{"compound": "rhombohedral BaBiO₃", "method": "SCAN+rVV10", "volume [Å³ per atom]": 16, "measured": "volume = 16.58 Å³/atom (diffraction)"}
{"compound": "FeBiTe", "space_group": "P21/c", "system": "on the lattice of FeSbTe", "method": "DFT (PBEsol)", "remark": "doubtful: the gap is so narrow that the bands may be inverted", "hole mass (harmonic mean over directions) [m_e]": 0.445}
{"compound": "VSeS", "space_group": "Pm", "method": "rev-vdW-DF2", "energy of formation [eV per atom]": -0.9}
{"compound": "HfO₄Pt", "space_group": "Cmmm", "system": "started as P2/m", "method": "vdW-DF-cx", "remark": "doubtful: it includes the strain energy of another functional's geometry", "energy of formation [eV per atom]": -2.1}
{"compound": "CoCu₃Ni", "space_group": "Imm2", "system": "at 10 GPa", "method": "EAM (force field)", "volume [Å³ per atom]": 11}
{"compound": "Pd₃Si₄Y₂Zn", "space_group": "P4̄m2", "system": "+2% biaxial strain in the (001) plane, other dimensions held", "method": "r2SCAN meta-GGA", "density of states within about 0.2 eV of the Fermi level [states/eV per atom]": 0.289, "energy relative to the unstrained cell [meV/atom]": 10.87, "mean in-plane stress, positive in tension [GPa]": 4.882}
{"compound": "Al₄LuPd₅", "space_group": "P4/mmm", "method": "PET-OMat-S (machine-learned potential)", "bulk modulus [GPa]": 132}
{"compound": "chalcopyrite ZnSiP2", "space_group": "I-42d", "system": "-1.6% biaxial strain in the (110) plane", "method": "HSE06 hybrid DFT", "calculated smallest direct gap [eV]": 1.803, "hole mass (harmonic mean over directions) [m_e]": 0.296, "energy relative to the unstrained cell [meV/atom]": 6.160, "mean in-plane stress, positive in tension [GPa]": -3.278, "measured": "unstrained ZnSiP2 (I-42d): smallest direct gap = 2.96 eV (300 K, electroreflectance), hole mass = 0.4 m_e"}
{"compound": "Au₄Ca₅Tl", "space_group": "P4/mmm", "method": "DFT (PBEsol)", "energy of formation [eV per atom]": -0.7}
{"compound": "Hf₄Se₃Ta₄Te", "space_group": "I4mm", "method": "r2SCAN+D3(BJ)", "elastic constant C44 [GPa]": 32.80, "Poisson's ratio (Hill average)": 0.207, "longitudinal speed of sound in a polycrystal [km/s]": 3.319, "transverse speed of sound in a polycrystal [km/s]": 2.016, "elastic Debye temperature [K]": 241.8}
{"compound": "HfMnRhCo", "space_group": "F-43m", "method": "revTPSS", "volume [Å³ per atom]": 14}
{"compound": "Mo₃Ti₂", "space_group": "C2/m", "method": "r2SCAN meta-GGA", "density of states within about 0.2 eV of the Fermi level [states/eV per atom]": 0.989}
{"compound": "Ba₃FeMn₂O₉", "space_group": "P3m1", "method": "r2SCAN meta-GGA", "volume [Å³ per atom]": 12}
{"compound": "Rh₂YZn₃", "space_group": "P6/mmm", "method": "r2SCAN meta-GGA", "density of states within about 0.2 eV of the Fermi level [states/eV per atom]": 0.522}
{"compound": "CGe₅Si₄", "space_group": "Imm2", "system": "-0.5% biaxial strain in the (001) plane", "method": "GFN1-xTB (tight binding)", "density of states within about 0.2 eV of the Fermi level [states/eV per atom]": 0.057, "energy relative to the unstrained cell [meV/atom]": 0.521, "mean in-plane stress, positive in tension [GPa]": -0.736}
{"compound": "rock-salt SbY", "space_group": "Fm3̄m", "method": "r2SCAN-L", "density of states within about 0.2 eV of the Fermi level [states/eV per atom]": 0.117}
{"compound": "BrClLa₂O₈P₄", "space_group": "I4/mmm", "method": "MACE-MPA-0 (machine-learned potential)", "lowest optical phonon at the zone centre (negative if imaginary) [cm⁻¹]": -486.9}
{"compound": "Li₃SbSe₄", "space_group": "I4/mmm", "method": "mBEEF", "volume [Å³ per atom]": 21}
{"compound": "Sc2FeCo3", "space_group": "R-3m", "system": "-1.6% biaxial strain in the (0001) plane", "method": "PBEsol+DMFT", "largest lasting moment of a d shell in the paramagnet [μB]": 1.075, "largest instantaneous moment of a d shell [μB]": 2.012, "mass enhancement of the quasiparticles": 1.932}
{"compound": "AsCoNi", "space_group": "P6̄2m", "method": "HSE06 hybrid DFT", "calculated band gap [eV]": 0.0}
{"compound": "Cr₂Se₃", "space_group": "P3̄1c", "system": "+3% biaxial strain in the (0001) plane", "method": "vdW-DF2", "net moment [μB per atom]": 1.2}
{"compound": "Al₂Ca₂MgTl₄", "space_group": "P1̄", "system": "P-1 order with 33% unlike pairs", "method": "r2SCAN meta-GGA", "density of states within about 0.4 eV of the Fermi level [states/eV per atom]": 0.364}
{"compound": "CdTe₃Zn₂", "space_group": "Cmc2₁", "method": "HSE06 hybrid DFT", "energy of formation [eV per atom]": -0.6}
{"compound": "Ba₂Bi₂O₅", "space_group": "Ima2", "system": "-1.5% biaxial strain in the (001) plane", "method": "r2SCAN meta-GGA", "energy relative to the unstrained cell [meV/atom]": 4.096, "mean in-plane stress, positive in tension [GPa]": -2.067}
{"compound": "Ag₂Bi₃In", "space_group": "Amm2", "method": "r2SCAN meta-GGA", "volume [Å³ per atom]": 27}
{"compound": "NO₃Zr₆", "space_group": "R3̄", "method": "SevenNet-l3i5 (machine-learned potential)", "transverse speed of sound in a polycrystal [km/s]": 3.024, "elastic Debye temperature [K]": 415.9}
{"compound": "CrMnPt₆", "space_group": "P4/mmm", "method": "PBEsol+DMFT", "largest lasting moment of a d shell in the paramagnet [μB]": 3.911, "largest instantaneous moment of a d shell [μB]": 4.022}
{"compound": "Cu₂FeNi₉", "space_group": "P4/mmm", "method": "DFT (PBEsol)", "net moment [μB per atom]": 0.6}
{"compound": "O₃S", "space_group": "P2₁/c", "system": "+4.5% shear strain between [001] and [010]", "method": "rev-vdW-DF2", "mean electron mass [electron masses]": 0.82}
{"compound": "YbMn2Ge2", "space_group": "I4/mmm", "system": "+1.6% biaxial strain in the (001) plane", "method": "r2SCAN meta-GGA", "remark": "not the ground state", "volume [Å³ per atom]": 19, "measured": "unstrained YbMn2Ge2 (I4/mmm): volume = 17.89 Å³/atom (diffraction)"}
{"compound": "Ba₂BiN₄V", "space_group": "P4mm", "method": "DFT (PBEsol)", "volume [Å³ per atom]": 18}
{"compound": "Cu₃W", "space_group": "Fm3̄m", "method": "r2SCAN meta-GGA", "volume [Å³ per atom]": 13}